According to PBEsol, Ni3Fe (No. 139) has a net magnetic moment μ of 1.12 μB/atom. As measured, Fe0.25Ni0.75 (Pm-3m) has a saturation moment per atom of 1.22 μB (single crystal, 300 K, atomically ordered, volume magnetization).
At the SG4 level, Sc2Se3 (No. 70) ((001) biaxial strain, ε = +1%) shows a V/N of 23.5 Å³/atom.
At the r²SCAN+SOC level, YbPo (No. 225) shows a V/N of 33.1 Å³/atom. In the lab, it shows a volume of 35.00 Å³/atom (diffraction).
According to PET-OMat-S (machine-learned potential), TaCo (P4/mmm) (remark: not the ground state) has a V/N of 14.6 Å³/atom.
At the r2SCAN level, AgAlClBr3 (P1) shows a calculated energy band gap of 3.81 eV.
At the r2SCAN level, VNbZnO6 (No. 8) (under uniaxial strain of +2% in the [100] direction, other dimensions fixed) shows a m_h* (harmonic average over directions) of 1.686 m₀, an energy difference ΔE with respect to the unstrained lattice of 2.324 meV per atom and a σ (uniaxial, tension positive) of 3.613 GPa.
At the r2SCAN level, VAu3S3Te (No. 160) shows a V/N of 26.1 Å³/atom.
At the OFR2 level, CuIn5S4Se4 (P-42m) shows a ΔE_f of -0.61 eV per atom.
According to HSE06, GaBPAs (No. 160) ((0001) biaxial strain, ε = +2.4%) has a V/N of 17.6 Å³/atom.
At the LDA level, NiO (Fm-3m) (+0.8% biaxial strain in the (001) plane) (remark: not the ground state) shows a near-Fermi-level density of states (DOS, window half-width ≈ 0.2 eV) of 0.903 states/eV per atom, an average v_F of 4.225 10⁵ m/s and a maximum spin magnetic moment on a single atom of 0.000 μ_B. In experiments on unstrained NiO (rock salt, Fm-3m), the ordered moment is 2 μB (for Ni).
At the EAM (force field) level, Al2Ag3Ta (No. 194) (remark: doubtful: it relaxed to a cell whose proportions differ from the given one's by over 8%) shows a V/N of 18.0 Å³/atom.
At the r2SCAN level, InNi2CoSb (No. 187) (-1.5% [1-100] uniaxial strain) shows an a of 4.103 Å, a lattice constant c of 5.161 Å, a calculated density of 9.005 g cm⁻³, an average nearest-neighbor distance ⟨d_NN⟩ of 2.466 Å, a shortest In nearest-neighbour distance of 2.581 Å and a maximum first-shell In–neighbour separation r_max of 2.733 Å.
According to PBEsol, Cs2SeI6 (Fm-3m) has a frequency of the lowest Γ-point optical mode (negative values denote imaginary frequencies) of 21.93 cm-1 and an extraordinary minus ordinary refractive index of 0.000.
According to PET-MAD-S 1.6 (machine-learned potential), Sn6GeSi5 (No. 156) has an elastic stiffness c44 of 24.10 GPa, a VRH Poisson's ratio of 0.281, a calculated Vickers hardness (empirical relation) of 4.356 GPa, a polycrystalline longitudinal elastic wave velocity v_l of 4.519 km/s, a polycrystalline shear wave velocity of 2.492 km/s and a Debye characteristic temperature from elastic data of 273.7 K.
According to PBEsol, GaAlSc5N7 (No. 160) ((0001) biaxial strain, ε = -1%) has an energy difference ΔE with respect to the unstrained lattice of 3.622 meV per atom and a direction-averaged in-plane stress σ_ip (positive for tension) of -5.356 GPa.
At the PET-OMAD-S (machine-learned potential) level, SnGe12Si (No. 160) (at p = 2 GPa) shows a V/N of 22.7 Å³/atom.
According to LDA (VWN), TaZr4N4 (No. 87) ((001) biaxial strain, ε = +3%) has a near-Fermi-level density of states (DOS, window half-width ≈ 0.2 eV) of 0.413 states/eV per atom.
According to PBEsol, MgPb2STeSe (No. 8) (remark: doubtful) has an effective mass of electrons of 0.25 m₀.
According to PBEsol, MnB4 (No. 71) (FM configuration) has an a of 2.932 Å, a length of lattice vector b of 4.587 Å, a lattice constant c of 5.346 Å, a calculated density of 4.536 g cm⁻³ and an average nearest-neighbor distance ⟨d_NN⟩ of 1.773 Å. In the lab, MnB4 (C2/m) shows a density of 4.45 g/cm³ (X-ray density).
At the BEEF-vdW level, Al2Pd5Y (No. 139) shows a near-Fermi-level density of states (DOS, window half-width ≈ 0.2 eV) of 0.304 states/eV per atom.
At the HSE06 level, VTlBa2O6 (No. 148) (lattice fixed to that of Ba2TlNbO6) (remark: doubtful) shows an elastic stiffness c33 of 183.5 GPa, an elastic stiffness c44 of 42.66 GPa, a VRH Poisson's ratio of 0.300, a polycrystalline longitudinal elastic wave velocity v_l of 4.850 km/s, a polycrystalline shear wave velocity of 2.591 km/s and a Debye characteristic temperature from elastic data of 351.1 K.
At the PET-MAD-S 1.6 (machine-learned potential) level, In3CuLu4 (No. 123) ((001) biaxial strain, ε = +1.6%) shows an energy difference ΔE with respect to the unstrained lattice of 3.445 meV per atom and a direction-averaged in-plane stress σ_ip (positive for tension) of 1.432 GPa.
According to PBEsol, Ag2CuLiCl4 (No. 42) has a V/N of 22.1 Å³/atom.
At the HSE06 level, PbMg2Cl6 (No. 162) ((0001) biaxial strain, ε = -1.5%) (remark: doubtful) shows a m_h* (harmonic average over directions) of 0.828 m₀.
According to PBEsol, CdZn7Te8 (R3m) has a m_h* (harmonic average over directions) of 0.282 m₀.
At the SevenNet-0+D3(BJ) (machine-learned potential) level, AlGaInScS6 (No. 146) shows an elastic stiffness c44 of 23.44 GPa, a VRH Poisson's ratio of 0.323, a polycrystalline longitudinal elastic wave velocity v_l of 5.154 km/s, a polycrystalline shear wave velocity of 2.636 km/s and a Debye characteristic temperature from elastic data of 327.7 K.
At the LDA level, ZrTaCrC (P-6m2) shows a net magnetic moment μ of 0.12 μB/atom.
According to PBEsol, ZrSr2O2S2 (No. 139) (remark: doubtful) has an effective mass of electrons of 0.74 m₀.
According to r2SCAN, ScAuGa (P-62m) has a near-Fermi-level density of states (DOS, window half-width ≈ 0.2 eV) of 0.226 states/eV per atom and a structural energy difference relative to the P-6m2 form of -10.90 meV per atom.
At the PET-OMat-S (machine-learned potential) level, SnAg4Sc5 (No. 123) (remark: without LO-TO splitting) shows a highest-frequency Γ mode without LO–TO splitting of 204 cm-1.
At the r²SCAN+D3(BJ)-ATM level, C10H12Br2CuN4O2 (No. 2) (at p = 1 GPa) shows a maximum spin magnetic moment on a single atom of 0.557 μ_B.
At the r2SCAN level, ZnMoF6 (P4/mmm) (P4/mmm order with 67% unlike pairs) shows a net magnetic moment μ of 0.25 μB/atom.